ordered Cd0.6Zn0.4S0.8Se0.2 in No. 160
functional: MACE-MPA-0 (machine-learned potential)
remark: without LO-TO splitting
highest zone-center phonon frequency: 306 cm⁻¹

CsRbCd2P2 in P4mm, +1.6% biaxial strain in the (001) plane
functional: PET-MAD-S 1.6+D3(BJ) (machine-learned potential)
remark: without LO-TO splitting
highest zone-center phonon frequency: 238 cm⁻¹

SrSbAsO6 in P312
functional: r²SCAN
remark: without LO-TO splitting
highest zone-center phonon frequency: 708 cm⁻¹

Na2InI3 in Immm
functional: r²SCAN
remark: without LO-TO splitting
highest zone-center phonon frequency: 136 cm⁻¹

CsRbAg2Te2 in P-3m1
functional: r²SCAN
remark: without LO-TO splitting
highest zone-center phonon frequency: 128 cm⁻¹

Sc2GeSe in R-3m, +3.38% shear strain between [0001] and [1-100]
functional: HSE
remark: without LO-TO splitting
highest zone-center phonon frequency: 268 cm⁻¹

ordered Sr0.5Ca0.5AgP in No. 164
functional: GGA-PBEsol
remark: without LO-TO splitting
highest zone-center phonon frequency: 263 cm⁻¹

SnZn4Te5 in P3m1
functional: r²SCAN
remark: without LO-TO splitting
highest zone-center phonon frequency: 188 cm⁻¹

AuNi2Sn in No. 225
functional: AM05
remark: without LO-TO splitting
highest zone-center phonon frequency: 203 cm⁻¹

Au2BaMg2 in No. 139
functional: GGA-PBEsol
remark: without LO-TO splitting
highest zone-center phonon frequency: 258 cm⁻¹

2H-MoTe2 in P63/mmc, +3.6% shear strain between [11-20] and [0001]
functional: r2SCAN+rVV10
remark: without LO-TO splitting
highest zone-center phonon frequency: 294 cm⁻¹
observed: unstrained MoTe2 (P63/mmc): highest zone-centre phonon = 290 cm⁻¹ (micro-Raman)

Zr2MoPt in Fm-3m
functional: GGA-PBEsol
remark: without LO-TO splitting
highest zone-center phonon frequency: 207 cm⁻¹

AuCu2S4Sb in No. 121, +2% uniaxial strain along [001]
functional: r²SCAN
remark: doubtful: the cell may not be fully relaxed; without LO-TO splitting
highest zone-center phonon frequency: 317 cm⁻¹

ceria (CeO2) in No. 225, -0.8% biaxial strain in the (001) plane
functional: GGA-PBEsol
remark: without LO-TO splitting
highest zone-center phonon frequency: 450 cm⁻¹
observed: unstrained CeO2 (fluorite, Fm-3m): highest zone-centre phonon = 465 cm⁻¹

Cr3MnTa2 in No. 166, on the lattice of Ta2V3Mn
functional: r²SCAN
remark: without LO-TO splitting
highest zone-center phonon frequency: 342 cm⁻¹

BaGaNiZn in No. 160
functional: GGA-PBEsol
remark: without LO-TO splitting
highest zone-center phonon frequency: 230 cm⁻¹

BrCsF2 in No. 194
functional: r2SCAN+D3(BJ)
remark: without LO-TO splitting
highest zone-center phonon frequency: 498 cm⁻¹

B2 AlRu, +1.5% shear strain between [001] and [110]
functional: HSE
remark: without LO-TO splitting
highest zone-center phonon frequency: 328 cm⁻¹

rhombohedral KNbO3 in R3m
functional: r²SCAN
remark: without LO-TO splitting
highest zone-center phonon frequency: 591 cm⁻¹
observed: highest zone-centre phonon = 600 cm⁻¹ (A1(TO) frequency)

BaHfMgSe4 in No. 125
functional: r²SCAN
remark: without LO-TO splitting
highest zone-center phonon frequency: 323 cm⁻¹

Al3As6GaIn2 in No. 115
functional: GGA-PBEsol
remark: without LO-TO splitting
highest zone-center phonon frequency: 368 cm⁻¹

ordered Ga0.75Al0.25P0.5As0.5 in No. 156, +2.4% uniaxial strain along [1-100]
functional: r²SCAN
remark: without LO-TO splitting
highest zone-center phonon frequency: 415 cm⁻¹

H4SnNCl3 in R3, at 1.5 GPa
functional: HSE06+D3
remark: without LO-TO splitting
highest zone-center phonon frequency: 3457 cm⁻¹

AlLiMoOs in No. 216, -2.4% biaxial strain in the (001) plane
functional: r²SCAN
remark: without LO-TO splitting
highest zone-center phonon frequency: 489 cm⁻¹